Computed values

BiMn₂SbO₆ (Cmcm) by PBE+U → maximum local spin moment 4.580 μB
HfNiGe2 (Pmc21), +0.5% biaxial strain in the (001) plane by DFT-LDA → D(E) averaged from about 0.2 eV below to about 0.2 eV above EF 0.565 states/eV per atom
NbReS₂Se₂ (P6̄m2) by rSCAN → D(E) averaged from about 0.2 eV below to about 0.2 eV above EF 0.684 states/eV per atom
TaRhRu2 (P4/mmm) by GGA-PBE → D(E) averaged from about 0.2 eV below to about 0.2 eV above EF 0.951 states/eV per atom, mean carrier speed at the Fermi energy 4.719 10⁵ m/s
K₂Co₂Ta₄O₁₃ (C2/m) by r²SCAN → maximum local spin moment 2.680 μB
Sc₃YN (Pm3̄m) by DFT-LDA → bulk modulus 91 GPa
GaS (gallium(II) sulfide), atomically thin sheet by HSE06@PBE → ionisation energy 6.70 eV
TaNbCo4 (R-3m) by MACE-MPA-0 (machine-learned potential) → second-order elastic constant C44 71.64 GPa, Hill-averaged Poisson ratio 0.356, aggregate compressional wave velocity VP 5.547 km/s, transverse sound velocity vt of the polycrystalline aggregate 2.620 km/s, Debye temperature from elastic constants 375.6 K
vacancy-ordered double perovskite cesium platinum iodide by DFT-LDA → theoretical bandgap energy 0.51 eV [lab value: optical gap = 1.3 eV (powder, UV-vis-NIR with integrating sphere)]
LiCoNbO₄ (P4₃22) by DFT-LDA (remark: doubtful: it includes the strain energy of another functional's geometry) → enthalpy of formation -2.25 eV/atom
Ti₃Ta₃C₄Si₂ (P3m1), (0001) in-plane biaxial strain of +1.6% by PET-OMat-S (machine-learned potential) → E_strain 6.688 meV/atom, average of the two in-plane principal stresses (tension taken as positive) 5.179 GPa
CdZn3SO3 (Pm), +1.5% biaxial strain in the (001) plane by r²SCAN → E_strain 2.444 meV/atom, average of the two in-plane principal stresses (tension taken as positive) 1.731 GPa
In₂AlSb₃ (I4̄m2) by GGA-PBEsol → average volume per atom 32.6 Å³/atom
Pd2BiSn (P-6m2) by PET-OMAD-S (machine-learned potential) → wavenumber of the lowest-lying optical phonon at the Brillouin zone centre (negative if imaginary) 97.63 cm-1
ordered Ge₁.₅Si₁.₅N₄ (P6̄), under 10 GPa pressure by GGA-PBE → volume change -4.542 %
Zn₂Ga₂C₃ (R3m) by GGA-PBEsol → average volume per atom 12.2 Å³/atom
Zn2AsBr (R3m), +0.75% shear strain between [0001] and [1-100] by DFT-LDA → wavenumber of the lowest-lying optical phonon at the Brillouin zone centre (negative if imaginary) 39.83 cm-1
ordered HgS₀.₅Se₀.₅ (R3m) by PW91 → G_Hill 12.95 GPa, E_VRH 35.89 GPa, second-order elastic constant C33 81.47 GPa, second-order elastic constant C44 11.93 GPa, transverse sound velocity vt of the polycrystalline aggregate 1.326 km/s, Debye temperature from elastic constants 145.4 K
Cu3Au-type PtNi₃ by GGA-PBE → bulk modulus 204 GPa
WMoO6 (Pm), +1.2% biaxial strain in the (001) plane by rev-vdW-DF2 → a 3.888 Å, b-axis lattice constant 3.785 Å, lattice parameter c 7.171 Å, ρ 6.092 g/cm3, nearest-neighbor distance averaged over all atoms 1.790 Å, minimum distance from Mo to its nearest neighbors 1.679 Å
Ga2Al3P3As2 (R3m), +2.25% uniaxial strain along [0001] by GGA-PBE → average transverse strain -0.400 %
ordered NbS₀.₂₅Se₁.₇₅ (P3m1) by PBE+D3(BJ) → enthalpy of formation -0.90 eV/atom
RuAl (ruthenium aluminide) (Pm3̄m), constrained to the NiAl lattice by PBE+SOC → D(E) averaged from about 0.2 eV below to about 0.2 eV above EF 0.625 states/eV per atom
Zr₃Al₃C₅ (P6₃/mmc), uniaxially strained by +1% along [0001] by GGA-PBEsol → average transverse strain -0.175 %